Y$_2$PtTe (11-20) [R3m, #160], t$_{film}$ = 8.3 Å by hybrid DFT (HSE06) → computed energy band gap 0.00 eV
Mg2C3 [Pnnm] by hybrid DFT (HSE06) → computed energy band gap 2.45 eV
AuCu$_5$ [P-62m, #189] by r²SCAN-L → computed energy band gap 0.00 eV
ScBiO$_4$ (001) [P2/c, #13], t$_{film}$ = 8.0 Å by hybrid DFT (HSE06) → computed energy band gap 2.15 eV
Ti$_3$Ir$_2$NiInAl$_2$ (010) [Amm2, #38], t$_{film}$ = 12.5 Å by hybrid DFT (HSE06) → computed energy band gap 0.00 eV
Ca$_2$MoO$_5$ (100) [C2, #5], t$_{film}$ = 8.6 Å by HSEsol → computed energy band gap 4.29 eV
Sc$_2$HfGa (110) [P4/mmm, #123], t$_{film}$ = 9.0 Å by r²SCAN+SOC → computed energy band gap 0.00 eV
Ni$_5$Al (10-10) [P-62m, #189], t$_{film}$ = 3.7 Å by hybrid DFT (HSE06) → computed energy band gap 0.00 eV
YCu$_4$P$_2$ (001) [P4$_2$/mnm, #136], t$_{film}$ = 3.7 Å by DFT-PBEsol → computed energy band gap 0.00 eV
ScCuSe$_2$ (11-20) [P3m1, #156], t$_{film}$ = 3.9 Å by DFT (r2SCAN) → computed energy band gap 1.60 eV
Ag$_5$Al$_6$ (100) [C2/m, #12], t$_{film}$ = 9.3 Å by MS0 → computed energy band gap 0.00 eV
L12 TaRh$_3$ by WC+SOC → computed energy band gap 0.00 eV
Ti$_2$CoNiSi$_2$ (010) [Pmc2$_1$, #26], t$_{film}$ = 13.8 Å by r²SCAN+rVV10 → computed energy band gap 0.00 eV
TaAuAg (110) [P4/nmm, #129], t$_{film}$ = 6.0 Å by hybrid DFT (HSE06) → computed energy band gap 0.00 eV
Ca$_6$O$_5$F [C2/m, #12] by HISS → computed energy band gap 0.00 eV
C40 TiSi$_2$ by WC → computed energy band gap 0.00 eV; vs lab value: TiSi2 (ε): band gap 0 eV (metallic, no gap)
PbMnBr4 [P2/m] by HSE06+D3 → computed energy band gap 3.80 eV
InAlSe$_2$ (100) [I4/mcm, #140], t$_{film}$ = 8.1 Å by DFT (r2SCAN) → computed energy band gap 0.00 eV
AsSeBr [P2$_1$/m, #11] by DFT-PBEsol → computed energy band gap 0.98 eV
CaPtGe (10-10) [P-62m, #189], t$_{film}$ = 12.1 Å by hybrid DFT (HSE06) → computed energy band gap 0.00 eV
ZrS$_2$I$_2$ [P-1, #2], two-dimensional crystal, N = 2 layers by HSE06+D3 → computed energy band gap 2.26 eV
Sc$_2$HfB$_6$ (10-10) [P6/mmm, #191], t$_{film}$ = 4.7 Å by DFT (r2SCAN) → computed energy band gap 0.00 eV
YScIrNi (110) [F-43m, #216], t$_{film}$ = 4.6 Å by HISS → computed energy band gap 0.00 eV
TaSe2 [R-3m] by LDA+SOC → computed energy band gap 0.00 eV; vs lab value: TaSe2 (P63/mmc): band gap 0 eV (a metal, no gap)